{"formula": "AuInAg6S4", "sg": "R-3", "xc": "HSE06@PBE", "calculated E_g (direct) [eV]": 1.437}
{"formula": "Ag3AsS3", "sg": "R3c", "measured": "volume = 20.85 Å³/atom (63 K, diffraction)", "xc": "SevenNet-l3i5 (machine-learned potential)", "remark": "doubtful: it relaxed to a cell whose proportions differ from the given one's by over 8%", "cell volume per atom [Å³ per atom]": 23.1}
{"formula": "arsenopyrite FeAsS", "xc": "PBEsol", "remark": "doubtful", "direction-averaged hole mass m_h (harmonic mean) [m0]": 1.677}
{"formula": "AuO2", "sg": "Fd-3m", "xc": "LDA", "remark": "doubtful: it includes the strain energy of another functional's geometry", "ΔH_f [eV per atom]": 0.19}
{"formula": "Mn2Sr2O5", "sg": "P4/mmm", "case": "initial structure: P4/mmm", "xc": "CHGNet 0.3.0 (machine-learned potential)", "remark": "not the ground state", "relative energy E_rel (reference: Pbam structure) [meV atom⁻¹]": 50.26}
{"formula": "Mo2W3TaN6", "sg": "P3m1", "xc": "r²SCAN", "electronic DOS in a window of about ±0.4 eV centered on the Fermi energy [states/eV per atom]": 0.490}
{"formula": "WSSe", "sg": "P-3m1", "case": "+2.4% biaxial strain in the (0001) plane", "xc": "PBE+D3(BJ)", "strain perpendicular to the (0001) plane [%]": -0.824}
{"formula": "Ni2FeMoP2", "sg": "Amm2", "case": "+1% isotropic strain within the (001) plane", "xc": "PBEsol", "magnetic moment [μB/atom]": 0.30}